CuAgGa2Se2Te2 [P1] was studied in GGA-PBEsol, where its cell volume per atom equals 25.4 Å³/atom.

Y6SbAs3Se2 [C2, No. 5] was studied in GGA-PBEsol, where its cell volume per atom equals 24.3 Å³/atom.

Cd2Hg2ZnS5 [I-4m2] was studied in WC, where its cell volume per atom equals 24.2 Å³/atom.

Within AM05, TaPt2 [Cmcm, No. 63] is found to have a cell volume per atom of 15.7 Å³/atom. When it is measured, the volume is 15.90 Å³/atom (diffraction).

Within HSE, RbTlCuAuI4 [C2, No. 5] is found to have a cell volume per atom of 42.7 Å³/atom.

Within MS2, Ag3PO4 (silver orthophosphate) [I-42m, No. 121] is found to have a cell volume per atom of 14.2 Å³/atom. When Ag3PO4 (P-43n) is measured, the volume is 13.68 Å³/atom (diffraction).

Within MS1, wurtzite GaP [P63mc] (+0.8% uniaxial strain along [11-20]) (remark: doubtful: the cell isn't fully relaxed) is found to have a cell volume per atom of 20.7 Å³/atom. In experiments on unstrained GaP (F-43m), the volume is 20.24 Å³/atom (diffraction).

Within r²SCAN, BaSrAu4Ag2Zn4 [C2/m, No. 12] is found to have a cell volume per atom of 21.4 Å³/atom.